{"formula": "A15 GeNb3", "xc": "rVV10", "magnetic moment per atom [Bohr magnetons per atom]": 0.00}
{"formula": "C49 Si2Zr", "xc": "revTPSS", "heat of formation [eV per atom]": -0.80, "experiment": "formation enthalpy = -159.4 kJ/mol (orthorhombic, 298 K)"}
{"formula": "RuO2", "sg": "Pa-3", "xc": "BLYP", "Ru spin magnetic moment m_s [μ_B]": 0.00}
{"formula": "Pt3Ta", "sg": "No. 11", "xc": "optB88-vdW", "heat of formation [eV per atom]": -0.72}
{"formula": "cubic perovskite CaCl3Cs", "sg": "No. 221", "xc": "DFT (r2SCAN)", "unit-cell parameter a [Å]": 5.406, "experiment": "a = 5.396 Å (perovskite)"}
{"formula": "tolbachite (Cl2Cu)", "sg": "No. 12", "xc": "DFT (PBE)", "heat of formation [eV per atom]": -0.56, "experiment": "formation enthalpy = -220.1 kJ/mol (298 K)"}
{"formula": "TaCl4", "sg": "C2/m", "xc": "HSE06+D3", "calculated band gap [eV]": 2.12}
{"formula": "ErPdSb", "sg": "No. 216", "xc": "RPBE", "elastic modulus C33 [GPa]": 131, "elastic modulus C44 [GPa]": 46.1, "elastic modulus C66 [GPa]": 46.1}
{"formula": "HgIn2Te4", "sg": "No. 121", "case": "cell and ions relaxed in r2SCAN+rVV10", "xc": "G0W0@PBE", "calculated direct band gap [eV]": 1.12, "experiment": "band gap = 0.9 eV (defect stannite, single crystal, 300 K, direct, E perpendicular to c, electroreflectance)"}
{"formula": "hexagonal CrH", "sg": "P63/mmc", "xc": "optB86b-vdW", "Cr spin magnetic moment m_s [μ_B]": 0.00}
{"formula": "GdNi", "sg": "No. 63", "xc": "DFT (r2SCAN)", "magnetic moment per atom [Bohr magnetons per atom]": 3.73, "experiment": "saturation moment per atom = 3.7 μB (bulk magnetization)"}
{"formula": "ThSi2-type BaGe2", "xc": "r²SCAN+D4", "unit-cell parameter a [Å]": 4.773, "lattice parameter c [Å]": 14.679, "experiment": "a = 4.769, c = 14.737 Å"}
{"formula": "TbInO3", "sg": "P63cm", "xc": "DFT (LDA)", "unit-cell parameter a [Å]": 6.234, "lattice parameter c [Å]": 12.127, "experiment": "a = 6.309, c = 12.307 Å (273 K, diffraction)"}
{"formula": "LuNi2B2C", "sg": "I4/mmm", "xc": "AM05", "B_0 [GPa]": 207}
{"formula": "tetragonal Ge3Nb5", "xc": "r²SCAN+D4", "magnetic moment per atom [Bohr magnetons per atom]": 0.00}
{"formula": "spinel CuRh2S4", "xc": "DFT (r2SCAN)", "magnetic moment per atom [Bohr magnetons per atom]": 0.00}